Task: estimate the N12 result for the (101) surface of Mg4In5Ga (space group P4/mmm) (12.8 Å film).
Answer: theoretical bandgap energy 0.00 eV

Experimentally, Cr2 O3 (eskolaite, R-3c) has a band gap of 3.5 eV.
Q: What does PBEsol+U give for Cr2 O3 (space group Immm, no. 71) (remark: not the ground state)?
A: The theoretical bandgap energy is 0.75 eV.

Measurements on bulk Pd2 Si2 Y1 (I4/mmm) find a band gap of 0 eV (a metal, no gap).
Task: estimate the r²SCAN+SOC result for a Pd2 Si2 Y1(100) slab (space group I4/mmm, no. 139) (12.3 Å film).
Answer: theoretical bandgap energy 0.00 eV

Task: estimate the optPBE-vdW result for Ba2 K1 O1 Sb1 (space group C2/m, no. 12).
Answer: theoretical bandgap energy 0.37 eV

Task: estimate the HSE result for a Mo3 Nb2 Ti1(100) slab (space group Cmm2, no. 35) (9.5 Å film).
Answer: theoretical bandgap energy 0.00 eV

Q: What does HSE give for the (010) surface of InGa3AlP5 (space group Cm) (7.8 Å film)?
A: The theoretical bandgap energy is 2.01 eV.

Q: What does HSE give for a Rh2 Y2 Zn1(010) slab (space group C2/c, no. 15) (10.6 Å film)?
A: The theoretical bandgap energy is 0.00 eV.

Task: estimate the BEEF-vdW result for an Ac1 As1 O1 Zn1(101) slab (space group P4/nmm, no. 129) (11.3 Å film).
Answer: theoretical bandgap energy 0.68 eV

Task: estimate the HSE result for Al4 Ni1 Pt1 Ru2 (space group Pmm2, no. 25).
Answer: theoretical bandgap energy 0.00 eV

Q: What does r²SCAN give for a Hf1 Sc1 Zn2(110) slab (space group P4/mmm, no. 123) (9.2 Å film)?
A: The theoretical bandgap energy is 0.00 eV.

Q: What does HSE give for IrPt3Ni3 (space group R-3)?
A: The theoretical bandgap energy is 0.00 eV.

Task: estimate the WC result for a Cu3 Ni1 Si2 Sr2(112̄0) slab (space group P3m1, no. 156) (4.1 Å film).
Answer: theoretical bandgap energy 0.00 eV

Q: What does HSE give for Cu3 Nb1 O8 Ta1 (space group P1, no. 1) (remark: not the ground state)?
A: The theoretical bandgap energy is 2.98 eV.

Q: What does HSE12s give for an Ag1 Al2 Mg1 Sr1(010) slab (space group Imm2, no. 44) (4.5 Å film)?
A: The theoretical bandgap energy is 0.00 eV.

Q: What does HSEsol give for B4 Ca1 (space group Pnma, no. 62)?
A: The theoretical bandgap energy is 0.23 eV.

Q: What does r²SCAN+D3(BJ) give for a S1 Te1 W1(110) slab (space group F4̄3m, no. 216) (9.0 Å film)?
A: The theoretical bandgap energy is 0.00 eV.